Simulation summary

- ε-FeSi (P213), +3% biaxial strain in the (001) plane: DFT-HSE06 average volume per atom 11.0 A^3/atom
- Ti2CoPtNi2Zn2 (C222, no. 21): DFT-r2SCAN N(E) within ~0.4 eV of E_F 0.460 states/eV per atom, maximum phonon frequency at Γ (simulation cell) 313.3 cm⁻¹, ΔE_mix vs. I-4m2 TiPtNiZn and I-4m2 TiCoNiZn 16.27 meV/atom
- Ag2ZnPbSe4 (I-42m, no. 121), at 3 GPa: optB88-vdW (remark: doubtful: the pseudopotential, basis or grid may have caused an error; without LO-TO splitting) top zone-centre optical mode 235 cm⁻¹
- MgSc2B6 (P6/mmm, no. 191): MS-B86bl N(E) within ~0.2 eV of E_F 0.197 states/eV per atom
- wurtzite GaAs (P63mc, no. 186), +3% biaxial strain in (11-20), no Poisson relaxation: DFT-r2SCAN calculated band gap E_g 0.35 eV [experiment: unstrained GaAs (zincblende, F-43m): band gap 1.42 eV (297 K, earlier measurement quoted from literature)]
- cubic LuH2: DFT-PBEsol N(E) within ~0.4 eV of E_F 0.191 states/eV per atom, orientationally averaged unscreened plasma frequency 5.135 eV, ρ_0λ averaged over transport directions 13.73 10⁻¹⁶ Ω m²
- Zr2CoSi2 (C2/m), -3% uniaxial strain along [100]: DFT-r2SCAN N(E) within ~0.2 eV of E_F 0.630 states/eV per atom, energy relative to the unstrained structure 10.14 meV/atom, uniaxial stress σ (positive in tension) -6.972 GPa
- Sn2Ge3C (P3m1), +2.4% biaxial strain in the (10-10) plane: MACE-MPA-0 (machine-learned potential) energy relative to the unstrained structure 7.827 meV/atom, average in-plane normal stress (+ tensile, − compressive) 2.258 GPa
- TaNbV10 (C2/m): DFT-PBEsol bulk elastic modulus 193 GPa
- NiPd4Al5 (P4/mmm, no. 123): PET-OMat-S (machine-learned potential) average volume per atom 14.1 A^3/atom
- Cs2RbAlF6 (Fm-3m, no. 225): SevenNet-0 (machine-learned potential) average volume per atom 19.4 A^3/atom
- SbTlF6 (R-3): SevenNet-l3i5 (machine-learned potential) (remark: without LO-TO splitting) top zone-centre optical mode 596 cm⁻¹
- Na2TlBiI6 (R3, no. 146): PET-OMat-S (machine-learned potential) bulk elastic modulus 12 GPa
- SrPdF6 (R-3): DFT-HSE06 calculated direct band gap 4.569 eV
- Ti2Ni (I4/mmm, no. 139): MACE-MPA-0 (machine-learned potential) formation energy per atom -0.30 eV per atom [experiment: Ti2Ni (Fd-3m): formation enthalpy -20 kcal/mol, or -0.289 eV/atom (298 K)]
- CuGe2Bi3 (Imm2, no. 44): DFT-HSE06 calculated band gap E_g 0.00 eV
- AlFeO3 (Amm2, no. 38): DFT-PBEsol (remark: not the ground state; doubtful) wavenumber of the lowest-lying optical phonon at the Brillouin zone centre (negative if imaginary) 110.3 cm⁻¹
- ReFeB2 (Amm2, no. 38): DFT-r2SCAN (remark: without LO-TO splitting) top zone-centre optical mode 741 cm⁻¹
- AlB2-type NbB2 (P6/mmm, no. 191): DFT-r2SCAN calculated band gap E_g 0.00 eV [experiment: band gap 0 eV (a metal, no gap)]
- Mg3Zn2O5 (R-3m, no. 166): DFT-PBEsol static dielectric constant ε_0 15.5
- HfAsN (P4/nmm): DFT-HSE06 (remark: without LO-TO splitting) top zone-centre optical mode 697 cm⁻¹
- BaLaNO (R3m, no. 160), +0.5% (10-10) biaxial strain: ωB97X calculated direct band gap 6.690 eV
- Al3As2Sb (I-4m2, no. 119), +2.25% biaxial strain in (110), no Poisson relaxation: DFT-r2SCAN energy relative to the unstrained structure 11.59 meV/atom, average in-plane normal stress (+ tensile, − compressive) 3.161 GPa
- RbAu3Si (R3m), +0.5% biaxial strain in the (11-20) plane: HISS calculated direct band gap 0.267 eV, energy relative to the unstrained structure 0.343 meV/atom, average in-plane normal stress (+ tensile, − compressive) 0.470 GPa